Q: What does r2SCAN give for AuInSn in C2/m?
A: The V/N is 25 Å³ per atom.

Task: estimate the r2SCAN+D3(BJ)-ATM result for TaMo$_2$S$_6$ in Cm.
Answer: V/N 18 Å³ per atom

Task: estimate the r2SCAN+SOC result for CaPd$_2$GeSi in I4mm.
Answer: V/N 18 Å³ per atom

Experiment gives BaAg (Pnma) a volume of 35.86 Å³/atom (diffraction).
Q: What does PBEsol give for BaAg in Pnma?
A: The V/N is 34 Å³ per atom.

Q: What does WC give for Cs$_2$MgZnAg$_2$S$_4$ in C222?
A: The V/N is 26 Å³ per atom.

Q: What does r2SCAN give for KAgHfS$_3$ in Cmcm?
A: The V/N is 23 Å³ per atom.

Q: What does PET-OMAD-S (machine-learned potential) give for CaZn$_3$In$_4$N$_4$ in I4mm (remark: doubtful: it relaxed to a cell whose proportions differ from the given one's by over 8%)?
A: The V/N is 16 Å³ per atom.

Task: estimate the rev-vdW-DF2 result for ordered SnS$_{0.5}$Se$_{1.5}$ in P2/m.
Answer: V/N 25 Å³ per atom

Q: What does PBEsol give for HfTi$_3$Zr$_4$O$_4$ in P3m1?
A: The V/N is 14 Å³ per atom.

Q: What does PBEsol give for Ni$_6$TiSi$_2$Ge$_2$ in Amm2?
A: The V/N is 12 Å³ per atom.

Task: estimate the r2SCAN result for Y$_2$Ag in P-62m.
Answer: V/N 28 Å³ per atom

Task: estimate the r2SCAN result for PtCoRh$_3$Ni$_3$ in Pmm2.
Answer: V/N 13 Å³ per atom

Q: What does EAM (force field) give for Au$_3$Ag$_8$ in C2/m?
A: The V/N is 17 Å³ per atom.

Task: estimate the PBEsol result for Y$_3$Ni$_2$Si$_2$ in Immm.
Answer: V/N 20 Å³ per atom

Q: What does r2SCAN give for Ta$_8$W in I4/mmm?
A: The V/N is 18 Å³ per atom.

Task: estimate the r2SCAN result for AgHg2AlSe4 in I-42m.
Answer: V/N 27 Å³ per atom